Simulation summary

[r2SCAN] (101)-oriented orthorhombic CdGeAsP surface (#24): specific surface energy = 0.71 J m⁻²
[r2SCAN+rVV10] HgZrS2 (C2/m): plasma frequency for light polarized along a = 0.88 eV, b-axis plasma energy ħω_p = 1.96 eV, c-axis plasma energy ħω_p = 2.83 eV, largest principal plasma frequency = 2.84 eV
[Boltzmann equation in r2SCAN] orthorhombic YLaTe3 (#63): off-diagonal share of the lattice thermal conductivity at 300 K from r2SCAN Boltzmann transport = 11.74 %, max-to-min anisotropy ratio of the phonon thermal conductivity at 300 K from r²SCAN BTE calculations = 1.76, minimum over directions of the lattice thermal conductivity κ_l at 300 K from r2SCAN Boltzmann transport = 0.90 W m⁻¹ K⁻¹, mean relative spectral width of the phonon modes at 300 K from Boltzmann transport theory at the r²SCAN level = 2.73 %, directionally averaged lattice contribution to the thermal conductivity at 300 K (DFT, r2SCAN) = 1.2 W m⁻¹ K⁻¹
[r2SCAN] Ba3NiO4 (R-3c) (remark: the magnetic order is undecided): maximum on-site magnetic moment = 1.34 μ_B, J_s = 0.16 T, E(lowest non-FM order) − E(FM) = 0.0 meV per magnetic atom
[HSE06+D3] rhombohedral Bi2PbSe4 (#166): net spin moment = 0.00 μB per atom
[HSE06] tetragonal ordered Mg0.25Cd0.5Zn0.25S (#82): computed smallest direct gap = 2.94 eV
[HSE06] tetragonal Ga2SiTe (#122): computed smallest direct gap = 1.55 eV
[the bands' velocities (r2SCAN, with PBEsol's spin-orbit correction)] cubic ordered Hf0.25Zr0.75C (#221): plasma frequency ω_p (r²SCAN, with any spin-orbit correction) = 3.05 eV
[r2SCAN] tetragonal BeZn3S4 (#121), temperature: 300, grain: 20: lattice thermal conductivity along the most conductive direction at 300 K (BTE, r2SCAN) = 19.65 W m⁻¹ K⁻¹, direction-averaged phonon thermal conductivity of the isotopically pure crystal at 300 K from the Boltzmann transport equation with r2SCAN = 20.10 W m⁻¹ K⁻¹, four-phonon scattering fraction for heat-carrying modes at 300 K from the Boltzmann transport equation with r2SCAN = 9.3 %, phonon MFP at 50% of cumulative κ_L at 300 K from the Boltzmann transport equation with r2SCAN = 249.1 nm, r2SCAN phonon thermal conductivity in the a direction at 300 K from Boltzmann transport theory = 18.51 W m⁻¹ K⁻¹, lattice contribution to the thermal conductivity along b at 300 K (Boltzmann transport, r2SCAN meta-GGA) = 18.51 W m⁻¹ K⁻¹
[r2SCAN+D4] monoclinic MoNdBO6 (#14): average volume per atom = 12.3 Å³ per atom [observed: volume = 12.36 Å³/atom (292 K, diffraction)]
[r2SCAN, with independent particles] monoclinic TiO, gap: HSE06, wavelength: 248, period: 100, width: 30, height: 150: film n at 248 nm = 1.91, imaginary part of the film's refractive index at 248 nm = 0.99
[r2SCAN+rVV10] Y4SbTe3 (Pm-3m): calculated density = 6.15 g/cm3, energy above the convex hull of competing phases = 14 meV atom⁻¹, E_coh per atom = 5.00 eV per atom, electronic DOS g(E_F) = 0.48 per eV per atom